Calculated properties

r2SCAN run on P5S (Imm2) finished: formation energy = 0.0 eV/atom
PBEsol run on cesium scandium oxide CsScO2 (R3m, rhombohedral) finished: electronic permittivity = 4.67, lowest optical vibration at Γ = 64 cm⁻¹, highest vibration at Γ, with the longitudinal shift = 557 cm⁻¹, ions' part of the static permittivity = 20.6, mean frequency of the polar vibrations = 199 cm⁻¹
DD-r2SCANH with spin-orbit coupling run on NaPaKr2Cl6 (Fm-3m, cubic) finished: excess of the least direct gap over the band gap by DD-r2SCANH = 0.00 eV
r2SCAN run on Cs5Pb3F11 (Ima2) (remark: without LO-TO splitting) finished: highest zone-center phonon = 408 cm-1
r2SCAN run on LuPO4 (Cmcm) finished: formation energy = -3.2 eV/atom [experiment: LuPO4 (I41/amd): formation enthalpy -1956 kJ/mol (powder, 298.15 K, oxide-melt solution calorimetry)]
PBEsol run on BiSbO3 (Pna21, orthorhombic) finished: formation energy = -1.3 eV/atom
HSE06 run on strontium gallium hydride SrGaH5 (Pnma, orthorhombic) finished: computed band gap = 4.6 eV
PBEsol, Reuss's bound at 300 K run on copper sulfide CuS (F-43m, cubic) finished: Reuss bulk modulus at 300 K by PBEsol = 94.9 GPa